Crystal; Space group; Functional; Atomic volume [Å³ per atom]; lab value
cristobalite-like GeSe2; I-42d, #122; r²SCAN+rVV10; 27; -
monoclinic ZrC2N4; C2/c, #15; r²SCAN+rVV10; 15; -
BaPd2Pb2; P4/nmm; DFT-PBEsol; 25; -
jeppeite (Ti6K2O13); -; DFT-HSE06; 13; volume = 12.73 Å³/atom (diffraction)
hexagonal MnHfB4; P6/mmm, #191; DFT-r2SCAN; 9; -
Rb2SeBr4; P4/mmm; r²SCAN+rVV10; 37; -
LiAlTe2; I-42d; DFT-HSE06; 30; -
orthorhombic Ag7Yb2; Cmcm, #63; DFT-r2SCAN; 20; -